First-principles data

Sr2ZrCrO6 [No. 123] by PET-OMat-S (machine-learned potential) -> Hill-averaged shear modulus GH 87.52 GPa, Young's modulus E in the Hill approximation 220.5 GPa, elastic modulus C11 264.4 GPa, elastic modulus C12 109.6 GPa, elastic modulus C13 76.99 GPa, elastic modulus C33 320.2 GPa
MoAsF [No. 160], +1.5% [1-100] uniaxial strain by PBE+D3(BJ) -> mean ε_trans -0.402 %
Bi-IV [Cmce] by PBEsol -> density of states within about 0.2 eV of the Fermi energy 0.551 states/eV per atom
HfSnS4, freestanding sheet, in the TiSnS4 lattice by HSEsol -> computed lowest direct band-gap energy E_dir 1.868 eV
Co2ZrSi2 [I4/mmm], -2% biaxial strain in the (001) plane by PBEsol -> strain perpendicular to the (001) plane 1.498 %
cubic perovskite potassium trifluoromagnesate [No. 221], +1% biaxial strain in (110), no Poisson relaxation by LDA -> computed lowest direct band-gap energy E_dir 6.796 eV
antimony arsenide [No. 160], +3% shear, axes [11-20] and [0001] by r²SCAN -> mean NN distance 2.723 angstrom, shortest As nearest-neighbour distance 2.723 angstrom, distance from As to its farthest first-shell neighbor 2.735 angstrom
K3NaTe2O8 [P-3m1] by PBEsol -> elastic modulus C11 44.14 GPa, elastic modulus C12 21.26 GPa, elastic modulus C13 10.72 GPa, elastic modulus C33 76.43 GPa, elastic modulus C44 -1.15 GPa
TiTaSiGe [Pmmn] by r²SCAN -> density of states within about 0.2 eV of the Fermi energy 0.416 states/eV per atom
Ti3VO6 [No. 146] by PBE (remark: doubtful) -> density of states within about 0.2 eV of the Fermi energy 0.278 states/eV per atom, spin polarization P close to the Fermi level -68.36 %
Ge3C2 [No. 44], at 16 gigapascals by rev-vdW-DF2 -> V/N 12.5 Å3/atom
antimony sulfide bromide [No. 62], ε_biax = +2.25% in the (001) plane by PBE+D3(BJ) -> unit-cell parameter a 8.365 angstrom, b lattice parameter 4.018 angstrom, c 9.517 angstrom, mass per unit volume 4.853 g cm⁻³, mean NN distance 2.648 angstrom, shortest Sb nearest-neighbour distance 2.504 angstrom; vs measured: SbSBr (Pnma): a = 8.178, b = 3.934, c = 9.7 Å (diffraction, on the paper's own axes); unstrained SbSBr (Pnma): density = 4.94 g/cm³ (298 K, X-ray)
wurtzite InN [P63mc] by PBEsol -> unit-cell parameter a 3.539 angstrom, c 5.716 angstrom, mass per unit volume 6.901 g cm⁻³, mean NN distance 2.157 angstrom; vs measured: a = 3.54, c = 5.71 Å (wurtzite), density = 6.88 g/cm³ (hexagonal, 298 K)
rock-salt TiN [Fm-3m], +1.5% biaxial strain in the (001) plane by LDA (remark: without LO-TO splitting) -> maximum zone-center phonon frequency (no LO-TO splitting) 568 cm-1
hexagonal WC [P-6m2], +2.4% shear strain between [1-100] and [11-20] by r²SCAN -> density of states within about 0.2 eV of the Fermi energy 0.129 states/eV per atom, E(ε) − E(0) 4.607 meV/atom, shear stress σs 5.892 GPa
Fe4CoPtNi4 [No. 6] by PBE -> density of states within about 0.2 eV of the Fermi energy 0.783 states/eV per atom, spin polarization P close to the Fermi level -54.56 %, maximum atom-resolved spin moment 2.810 μB